DFT results

| formula | space group | theory | remark | theoretical VBM–CBM gap [eV] | experiment |
|---|---|---|---|---|---|
| K2PtCl4 | P4/mmm | HSE | - | 3.3 | - |
| Tl3AsO4 | P63 | HSE | - | 3.2 | - |
| K₆PCl₃ | R3, #146 | r2SCAN+rVV10 | - | 0.6 | - |
| o-MAX TiMo₂AlC₂ | - | r²SCAN | - | 0.0 | - |
| ordered Ga₀.₅Al₁.₅O₃ | Pna2₁, #33 | HSE | - | 5.9 | Ga0.5Al1.5O3 (alloy, R-3c): band gap 7.88 eV (film, XPS energy-loss onset) |
| RaBe₂O₃ | R3, #146 | r2SCAN+rVV10 | - | 3.2 | - |
| La₃BiO₄I₄ | Pmm2, #25 | HSE | - | 3.9 | - |
| KSbO₂ | C2/c, #15 | G0W0 with spin-orbit coupling | - | 3.8 | - |
| Sr₅ZrTi₄O₁₅ | R-3m, #166 | HSE | - | 3.5 | SrTi0.8Zr0.2O3 (alloy, Pm-3m): band gap 3.19 eV (nanostructure, UV-visible absorption onset) |
| YCBr | C2/m, #12 | vdW-DF-cx | - | 0.0 | band gap 0 eV (a metal, no gap) |
| BOF | Pmn21 | DD-r2SCANH | - | 14.5 | - |
| LuPaO₄ | P4/mmm, #123 | r²SCAN | - | 2.6 | - |
| ZnSe | P-3m1, #164 | DD-RSH-CAM with spin-orbit coupling | - | 3.1 | ZnSe (F-43m): band gap 2.8 eV (bulk) |
| LiPt | P6₃/mmc, #194 | GGA-PBE | - | 0.0 | - |
| Dy₂NiCu₂Si₅ | P4mm, #99 | r²SCAN | 4f levels left out | 0.0 | - |
| LiInO₂ | I4₁/amd, #141 | HSE | - | 3.5 | optical gap 4.0 eV (from a Tauc plot, at an unstated temperature, by diffuse reflectance, on a powder) |
| ScVO4 | Cmcm | r²SCAN | - | 3.4 | ScVO4 (I41/amd): optical gap 3.49 eV (77 K, lowest band of the luminescence excitation spectrum) |
| Cs₂LiAlCl₆ | Fm-3m, #225 | HSE | - | 5.4 | - |
| Li₃CuO₂ | Ibam, #72 | HSE | - | 3.2 | - |
| BaAl₂O(BO₃)₂ | R32, #155 | r2SCAN+rVV10 | - | 5.1 | optical gap 6.19 eV |
| BaCa₃Ti₂O₇(O₂) | Pmc2₁, #26 | r²SCAN | - | 2.9 | - |
| CdSnF4 | C2/c | HSE | - | 3.4 | - |
| Ca4B6O13 | I-43m | r²SCAN | - | 5.5 | - |
| K₂MoO₄ | C2/m, #12 | r²SCAN | - | 4.8 | - |
| LiBiCr₂O₈ | R3, #146 | HSE | - | 3.1 | - |
| Al₂TeO₆ | P-31m, #162 | HSE | - | 3.7 | - |
| spinel Mg₂GeO₄ | - | HSE | - | 5.2 | Mg2GeO4 (spinel, Fd-3m): optical gap 5.1 eV (film, spectroscopic ellipsometry) |
| Li₂Ce₄N₄S₃ | R3m, #160 | r2SCAN+rVV10 | - | 1.1 | - |
| HgAl2Te4 | I-42m | HSE06+D3 | - | 1.8 | - |
| MgAl₂Se₄ | R-3m, #166 | HSE06+D3 | - | 2.3 | - |
| CsLuSe₂ | P6₃/mmc, #194 | HSE | - | 2.7 | - |
| NaLa₁₆Cu₁₅O₁₆S₁₆ | I-42m, #121 | HSE | - | 3.0 | - |